Simulation summary

Crystal & Space group & System & Method & Result & measured \\
\hline
cubic TeZn & F-43m, no. 216 & temperature: 300 & Boltzmann equation in PET-MAD, on a structure that the potential relaxed and DFT didn't & average lattice thermal conductivity at 300 K from the Boltzmann transport equation with a machine-learned potential 27.99 W/(m K); κ_L along the highest-κ_L direction (BTE, MLIP, 300 K) 27.99 W/(m K); smallest eigenvalue of κ_lat (ML potential, phonon BTE, T = 300 K) 27.99 W/(m K); κ_L anisotropy (max/min) at 300 K from the phonon BTE with an ML potential 1.00; κ_L,avg (300 K, isotopically pure, BTE, MLIP) 29.33 W/(m K); MLIP-BTE average phonon linewidth normalized by frequency at 300 K 1.00 % & thermal conductivity = 18 W/(m K) (300 K) \\
monoclinic BGa₇N₈ & Cm, no. 8 & - & r2SCAN with the gap of HSE06, with independent particles & thin-film extinction coefficient (k) at λ = 248 nm 0.25; 248 nm refractive index (RI) of the film 2.56 & - \\
chalcopyrite AgGaSe2 & I-42d & - & r2SCANh & formation enthalpy -0.59 eV/atom & formation enthalpy = -0.6203 eV/atom (298 K, EMF) \\
HfCrSi & Pnma & - & r²SCAN & ρ_calc 9.04 g/cm³; decomposition energy (negative if stable) -27 meV atom⁻¹; cohesive energy 5.44 eV/atom; density of states at the Fermi level 0.53 per eV per atom & - \\
Ag2In2TeS3 & C2 & - & AMSET without the carriers' screening of phonons (r2SCAN's bands fitted to HSE06's, with spin-orbit coupling) & fraction of electron scattering due to polar phonons in the pure crystal at 600 K 93 %; ratio of the maximum n-type power factor along the best axis to the worst-axis power factor at the same carrier concentration (AMSET, 600 K) 1.1; (S²σ)_max along the best-performing axis (n-type, T = 600 K, AMSET) 5.0 μW/(cm K²); electrical conductivity at an electron concentration of 10¹⁹ cm⁻³ and 600 K (AMSET) 176 S/cm; electron mobility at n = 10¹⁹ cm⁻³ and 600 K (AMSET) 110 cm² V⁻¹ s⁻¹ & - \\
tetragonal As₂Ba₅O₂ & P4/mmm, no. 123 & - & DD-r2SCANH with spin-orbit coupling & calculated band gap 1.28 eV & - \\
hexagonal La₃RhS₇Zn & P6₃, no. 173 & (11-21)-oriented surface & r²SCAN & surface energy σ 0.72 J/m^2 & - \\
α-Ni₂O₇P₂ & - & - & r2SCAN+U & G-modulus 67 GPa; Young's modulus 172 GPa & - \\